{"formula": "MnNi₅Sn₂N₂", "sg": "I4/mmm, #139", "xc": "r2SCAN", "energy of formation [eV/atom]": -0.08}
{"formula": "La2RuPd", "sg": "Fm-3m", "xc": "HSE12", "theoretical band gap [eV]": 0.00}
{"formula": "Mn₂FeCoAl₈", "sg": "I4/mmm, #139", "xc": "HISS", "density of states within about 0.4 eV of the Fermi level [states/eV per atom]": 0.145, "spin polarisation near the Fermi level [%]": -48.12, "largest spin moment on one atom [μB]": 1.597}
{"formula": "PdCu₂Sn₂", "sg": "P6̄m2, #187", "xc": "PET-OMat-S (machine-learned potential)", "volume [Å³/atom]": 18.6}
{"formula": "BaZrO₃", "sg": "I4/mcm, #140", "case": "-3% (001) biaxial strain", "xc": "PBEsol", "energy relative to the unstrained cell [meV/atom]": 25.65, "mean in-plane stress, positive in tension [GPa]": -9.653}
{"formula": "GeSi3O8", "sg": "P-4", "xc": "PBEsol", "volume [Å³/atom]": 15.2}
{"formula": "CaNi4O8", "sg": "R-3m", "xc": "rev-vdW-DF2", "net moment [μB/atom]": 0.14}
{"formula": "Pt₃Au₂Cu", "sg": "P3̄m1, #164", "case": "-1.5% axial strain in the [11̄00] direction", "xc": "PBEsol", "density of states within about 0.2 eV of the Fermi level [states/eV per atom]": 0.534, "energy relative to the unstrained cell [meV/atom]": 2.562, "uniaxial stress, positive in tension [GPa]": -3.727}
{"formula": "AuIn₂", "sg": "Fm3̄m, #225", "case": "+0.8% axial strain in the [111] direction", "xc": "HSE06", "theoretical band gap [eV]": 0.00, "observed": "unstrained AuIn2 (Fm-3m): band gap 0 eV (a metal, no gap)"}
{"formula": "BaZn₂SnGe", "sg": "Imm2, #44", "xc": "PBEsol", "lowest optical phonon at the zone centre (negative if imaginary) [cm⁻¹]": 14.97}
{"formula": "Mg₂CdHg₂Te₅", "sg": "R3m, #160", "xc": "PBEsol", "bulk modulus [GPa]": 39}
{"formula": "Pb₃CdS₂Se₂", "sg": "R3m, #160", "case": "-4.5% axial strain in the [112̄0] direction", "xc": "HSE06", "lattice constant a [Å]": 4.273, "lattice constant c [Å]": 41.98, "density [g/cm³]": 7.496, "mean distance to the nearest neighbour [Å]": 2.832, "shortest distance from Pb to its first shell of neighbours [Å]": 2.787, "longest distance from Pb to its first shell of neighbours [Å]": 3.300}
{"formula": "CdSc₂Ag", "sg": "P4/mmm, #123", "xc": "WC", "energy of formation [eV/atom]": -0.35}
{"formula": "KCuO", "sg": "I4/mmm, #139", "xc": "r2SCAN", "remark": "without LO-TO splitting", "top optical phonon [cm-1]": 608}
{"formula": "InGa₃AsSb₃", "sg": "R3m, #160", "case": "-4.5% (0001) biaxial strain", "xc": "MVS", "remark": "doubtful: the gap is so narrow that the bands may be crossed or inverted", "theoretical smallest direct gap [eV]": 0.068}
{"formula": "TaRuNiCu", "sg": "I4̄m2, #119", "xc": "optB88-vdW", "energy of formation [eV/atom]": -0.17}